Calculated properties

[PET-OMAD-S (machine-learned potential)] 3R-CaGe₂: volume = 23 Å³/atom
[RPBE] rock-salt MgS (space group Fm3̄m), +2% equibiaxial strain in (001): volume = 19 Å³/atom; vs measured: unstrained MgS (Fm-3m): volume = 17.61 Å³/atom (diffraction)
[MACE-MPA-0 (machine-learned potential)] B₂AsSb (space group R3m), -0.75% axial strain in the [0001] direction: volume = 16 Å³/atom
[PBEsol] δ-TiH₂ (space group Fm3̄m), -1.5% equibiaxial strain in (001): volume = 7 Å³/atom; vs measured: unstrained TiH2 (Fm-3m): volume = 7.42 Å³/atom (diffraction)